| compound | symmetry | case | lab value | functional | remark | result |
|---|---|---|---|---|---|---|
| zinc-blende silicon carbide | - | at 3 GPa | SiC (3C (zinc blende), F-43m) at ambient pressure: highest zone-centre phonon 797.5 cm⁻¹ (292 K, FTIR reflectance) | DFT-PBEsol | without LO-TO splitting | maximum zone-center phonon frequency (no LO-TO splitting) 798 cm^-1 |
| InB3N4 | P-43m | +0.75% biaxial strain in the (001) plane | - | PBEsol+D3 | - | hole effective mass m_h* harmonically averaged over directions 1.032 m_e |
| half-Heusler titanium nickel tin | - | at 2.5 GPa | TiNiSn (half-Heusler, F-43m): electron mass 1.9 m_e (polycrystal, 1.3e+19 carriers per cm³, 298 K, density-of-states, derived from Seebeck coefficient and carrier density, minor Ti6Sn5 and Sn phases, Seebeck and Hall) | DFT-PBE | - | electron band mass 0.77 m_e |
| Hg3Sb2 | P-3m1 | - | - | PBEsol+D3(BJ) | - | near-Fermi-level density of states (DOS, window half-width ≈ 0.2 eV) 0.442 states/eV per atom |